Q: What does LDA give for L12 Rh3Th?
A: The volume per atom is 16.5 Å³/atom.
Experimentally, it has a volume of 18.17 Å³/atom (diffraction).

Task: estimate the rev-vdW-DF2 result for C3Si3Sn2Ta2 (R3m, no. 160).
Answer: calculated density 7.799 g/cm³, mean nearest-neighbour (NN) spacing 2.151 Å, lattice parameter along the a axis 3.130 Å, c lattice constant 54.18 Å and average distance from the Ta site to its first coordination shell 2.710 Å

Q: What does GGA-PBE give for Ba2O6TiZr (P4/mmm, no. 123) (-2.4% biaxial (110) strain at constant perpendicular cell length)?
A: The mean biaxial stress (tension positive) is -10.40 GPa.

Q: What does GGA-PBEsol give for alpha-quartz germanium dioxide?
A: The E − E(Pbcn) is 74.18 meV atom⁻¹.

Q: What does GGA-PBEsol give for MgSnN2 (P3m1)?
A: The minimum optical phonon frequency ω_min at the Γ point (imaginary modes negative) is 125.8 cm⁻¹.

Task: estimate the GW (G0W0 from PBEsol) result for lithium fluoride (Fm-3m, no. 225).
Answer: calculated band gap E_g 13.74 eV
As measured, it has a band gap of 14.2 eV.

Q: What does optB88-vdW give for Hf2NaO6Sc (I-42m, no. 121) (at 4 GPa)?
A: The hole effective mass m_h* harmonically averaged over directions is 1.264 mₑ.

Q: What does LAK give for Li2TaNbO6 (R3)?
A: The hole effective mass m_h* harmonically averaged over directions is 2.362 mₑ.

Q: What does GGA-PBEsol give for AlInN5Sc3 (R3m, no. 160) (+3% biaxial strain parallel to (0001))?
A: The hole effective mass m_h* harmonically averaged over directions is 0.600 mₑ and the mean biaxial stress (tension positive) is 13.14 GPa.

Q: What does HSEsol give for S2Se4Sn2Ti (P3m1, no. 156) ([11-20] axis strained by +2%, remaining dimensions unchanged) (remark: doubtful: the step to a band edge, which was taken from another method's bands, may not hold here)?
A: The calculated minimum direct band gap is 0.804 eV.

Task: estimate the GFN1-xTB (tight binding) result for Se7TeW4 (Pm, no. 6).
Answer: volume per atom 18.9 Å³/atom

Task: estimate the PET-MAD-S 1.6 (machine-learned potential) result for neighborite (sodium magnesium fluoride).
Answer: bulk modulus 79 GPa
Measurements on NaMgF3 (Pnma) find a bulk modulus of 81 GPa (orthorhombic perovskite, powder, XRD equation of state).

Task: estimate the GLLB-SC result for Cs2PbSe3 (C2/m, no. 12) (at 1.5 GPa).
Answer: CBM effective mass 0.76 mₑ

Q: What does r²SCAN give for lutetium tantalate (I-4m2, no. 119) (remark: doubtful: it includes the strain energy of another functional's geometry)?
A: The E_form is -3.56 eV atom⁻¹.

Task: estimate the PET-OMat-S (machine-learned potential) result for InGaZnO4 (R3m) (+2.4% biaxial strain in the (0001) plane).
Answer: minimum optical phonon frequency ω_min at the Γ point (imaginary modes negative) 87.81 cm⁻¹

Q: What does PBE0 give for zinc telluride (F-43m, no. 216) ([001] axis strained by +1.6%, remaining dimensions unchanged)?
A: The calculated minimum direct band gap is 2.390 eV.
In the lab, unstrained ZnTe (F-43m) shows a band gap of 2.2 eV (approximate).